Ta₂ScYO₈ [P2], +2% uniaxial strain parallel to [010] by PBEsol => volume 12.2 Å³ per atom
SnSi₃ [P3m1] by GFN1-xTB (tight binding) => volume 24.1 Å³ per atom
CsSb₂Se₆ [Fd3̄m], pressure: 1.5 GPa by PBE => volume 33.3 Å³ per atom
NaBiS₂ (sodium bismuth sulfide) [I4₁/amd], +1.2% uniaxial strain parallel to [100] by LDA => volume 22.4 Å³ per atom
Sn₂Ge₃Si₃ [P3m1] by r2SCAN => volume 24.6 Å³ per atom
Al3PAs2 [Imm2], -0.5% uniaxial strain along [010] by PBEsol => volume 22.0 Å³ per atom
TlAlSSe [R3m], +2.25% biaxial strain in the (0001) plane by r2SCAN => volume 23.1 Å³ per atom
VZnBaO₄ [I4mm] by PET-OMat-S (machine-learned potential) => volume 15.1 Å³ per atom
Nb5C2N3 [R-3m] by SevenNet-l3i5 (machine-learned potential) => volume 11.2 Å³ per atom
SnInNi₂ [Fm3̄m], +1% biaxial strain parallel to (001) by PBE => volume 16.0 Å³ per atom
RbKBrI [P4/mmm], +2.4% biaxial strain in the (001) plane by revPBE+D3 => volume 49.7 Å³ per atom
InAlGa₂O₆ [R3], -3% biaxial strain parallel to (0001) by PBE => volume 10.0 Å³ per atom
CoRu₄Mo₈W₂ [P4₂/mnm] by PBE => volume 15.0 Å³ per atom
fcc iridium [Fm3̄m] by PBE => volume 14.5 Å³ per atom [experimental value: volume 14.15 Å³/atom (diffraction)]
rutile NbO2 [P42/mnm] by r2SCAN => volume 11.8 Å³ per atom [experimental value: NbO2 (I41/a): volume 11.72 Å³/atom (diffraction)]
Sn₃Ge₅Se₇Te [Pm] by LDA => volume 23.9 Å³ per atom
LiCaPb [P-6m2] by PBEsol => volume 25.1 Å³ per atom [experimental value: volume 25.73 Å³/atom (293 K, diffraction)]
AuAg3 [R-3m] by PET-OMat-S (machine-learned potential) => volume 17.8 Å³ per atom
Nb₂Pd₃Se₈ [Pbam] by PET-OMat-S (machine-learned potential) => volume 24.4 Å³ per atom
Zn₂MgS₃ [P3m1] by PBE => volume 21.2 Å³ per atom
ZrRe2 [P63/mmc] by PBE => volume 17.5 Å³ per atom
AlNa₂BC₂ [P6̄m2] by PET-MAD-S 1.6 (machine-learned potential) => volume 12.4 Å³ per atom
wurtzite zinc sulphide [P6₃mc] by r²SCAN+D4 => volume 19.4 Å³ per atom [experimental value: volume 19.81 Å³/atom (diffraction)]
MoNb₃Se₈ [Pmm2], +1.5% biaxial strain parallel to (010) by rev-vdW-DF2 => volume 22.0 Å³ per atom